Ti3IrSi4 (Pm), Bi_{Si} (site 4 of 4), 6.25% Bi-doped by r2SCAN meta-GGA → unit cell dimension a 4.969 Å, lattice parameter b 3.835 Å, cell length c 6.276 Å, average distance from the dopant site to its 9 nearest neighbors 2.898 Å, relative change in mean atomic volume 4.051 %
polar orthorhombic zirconium dioxide by PET-MAD-S 1.6+D3(BJ) (machine-learned potential) → average volume per atom 11.3 Å³/atom [experiment: volume 11.28 Å³/atom (diffraction)]
full-Heusler Co2CrSi(110) slab, 4.0 Å thick film by BLYP → density of electronic states g(E) within roughly 0.2 eV on either side of the Fermi level 1.201 states/eV per atom, degree of spin polarisation around EF 47.81 %, largest single-site spin moment (m_max) 2.592 Bohr magnetons
Ti2GaC MAX phase (P6_3/mmc), neutral V_{Ga}, 32-site supercell by GGA-PBEsol → density of electronic states g(E) within roughly 0.4 eV on either side of the Fermi level 0.473 states/eV per atom
Zn2In2Se3S (P4/mmm) by GGA-PBEsol → average volume per atom 20.7 Å³/atom
Ga3Al2InN6 (P31m) by PBEsol+D3 → harmonic average of the effective mass of holes over crystal directions 0.490 m₀, alloy formation enthalpy from the P3m1 parent compounds GaAlN2 and GaInN2 -24.70 meV atom⁻¹
Na4AgCl5 (C2/m), Te substituting for Cl (site 3 of 3), 1 in 15 by GGA-PBEsol → theoretical largest spacing between adjacent energy levels near the Fermi level 2.114 eV, theoretical gap between the highest occupied and lowest unoccupied levels 0.042 eV
SnSi4C5 (P3m1) by HSE03 → theoretical largest spacing between adjacent energy levels near the Fermi level 1.453 eV, theoretical gap between the highest occupied and lowest unoccupied levels 1.453 eV